Task: estimate the WC result for VWO5 (Pmn21, no. 31).
Answer: calculated bandgap energy 0.00 eV

Q: What does r²SCAN+rVV10 give for NbBr4 (C2/m, no. 12) (+3% biaxial strain in the (100) plane)?
A: The calculated bandgap energy is 1.00 eV.

Task: estimate the HSE06@PBE result for YLuAl2O6 (I-42m).
Answer: calculated bandgap energy 5.68 eV

Task: estimate the GGA-PBEsol result for Ni3Ag2CuSn2 (Pm) (+0.5% biaxial strain in the (010) plane).
Answer: calculated bandgap energy 0.00 eV

Q: What does GGA-PBE give for AsTaO4 (Cmcm, no. 63)?
A: The calculated bandgap energy is 1.81 eV.

Task: estimate the HSE06@PBE result for HgZn7SeTe7 (Pm, no. 6) (-2% uniaxial strain along [001]).
Answer: calculated bandgap energy 1.39 eV

Task: estimate the GW (G0W0@PBEsol) result for Ga3AlP4 (P3m1, no. 156) (-1% uniaxial strain along [0001]).
Answer: calculated bandgap energy 2.12 eV

Task: estimate the HSE06@PBE result for InGaN2 (P-4m2, no. 115) (-3% biaxial strain in the (001) plane).
Answer: calculated bandgap energy 1.20 eV
In experiments on In0.5Ga0.5N (alloy, wurtzite, P63mc), the band gap is 1.75 eV (film, 295 K, optical absorption).